Simulation summary

Task: estimate the r2SCAN result for zircon LuVO4.
Answer: average on-site IFC (Lu) 208 N/m, average on-site IFC (V) 821 N/m and average on-site IFC (O) 251 N/m

Task: estimate the r2SCAN result for YbCu4Ag (F-43m, no. 216).
Answer: frequency of the highest phonon mode 278 1/cm, phonon band center 137 1/cm, equivalent Debye temperature for the first phonon frequency moment 263 K, largest gap in the phonon spectrum 0 1/cm, ZPE 25.5 meV per atom and specific heat at constant volume at 298 K 0.269 kJ/(kg K)
Measurements on it find a Debye temperature of 279 K (calorimetric, relaxation calorimetry).

Q: What does r2SCAN give for BaCa2AgF8 (P-1, no. 2)?
A: The mean vibrational wavenumber of the Ag sublattice is 138 1/cm, the mean vibrational wavenumber of the Ba sublattice is 118 1/cm, the mean vibrational wavenumber of the Ca sublattice is 205 1/cm and the mean vibrational wavenumber of the F sublattice is 248 1/cm.

Task: estimate the r2SCAN+U result for FeOF (P42/m).
Answer: square root of the per-axis mean-square displacement (MSD) of Fe at 0 K 0.039 angstrom, square root of the per-axis mean-square displacement (MSD) of O at 0 K 0.055 angstrom and square root of the per-axis mean-square displacement (MSD) of F at 0 K 0.059 angstrom